Computed values

## SrOs2O6 in P-31m, No. 162
BEEF-vdW results
volume: 14.5 Å³ per atom

## L12 CoPt3, biaxial ε∥ = -3%, (001) plane
hybrid DFT (HSE06) results
lowest optical phonon at the zone centre (negative if imaginary): 106.6 cm⁻¹

## NbZn2Al3 in P4/mmm, No. 123
DFT (r2SCAN) results
calculated band gap: 0.00 eV

## NaMg4Sb3 in R-3m
DFT (r2SCAN) results
mean lattice thermal conductivity at 300 K: 1.722 W/(m K)
lattice thermal conductivity across the c axis at 300 K: 2.156 W/(m K)
lattice thermal conductivity along the c axis at 300 K: 0.854 W/(m K)
mean lattice thermal conductivity at 300 K with a single isotope of each element: 1.736 W/(m K)

## HfTaSeTe3 in P1, No. 1
LAK results
calculated band gap: 0.00 eV

## Au2ZnSnS3Te in Cm
r2SCAN+SOC results
density of states within about 0.2 eV of the Fermi level: 0.108 states/eV per atom

## Zr4TiNb3Ge4 in I-42m
DFT (r2SCAN) results
lowest optical phonon at the zone centre (negative if imaginary): 96.37 cm⁻¹

## BaSrW2O8 in I-4m2
r2SCAN+rVV10 results
formation energy: -2.84 eV per atom

## V2B3 in Cmcm, No. 63, under uniaxial strain of +2% in the [100] direction
hybrid DFT (HSE06) results
volume: 8.2 Å³ per atom
observed: unstrained V2B3 (Cmcm): volume 8.41 Å³/atom (diffraction)

## ScAlNb2O8 in P2, No. 3
DFT-PBEsol results
electron effective mass: 2.56 electron masses

## FrNiH in Cmcm, No. 63, with the lattice vectors of FrPdH
BEEF-vdW results
lowest optical phonon at the zone centre (negative if imaginary): 19.92 cm⁻¹

## strontium peroxide (SrO2) in Cmcm, No. 63, under uniaxial strain of -1% in the [100] direction
GAM results
remark: without LO-TO splitting
highest zone-center phonon: 831 cm⁻¹
observed: unstrained SrO2 (I4/mmm): highest zone-centre phonon 865 cm⁻¹ (powder, Raman)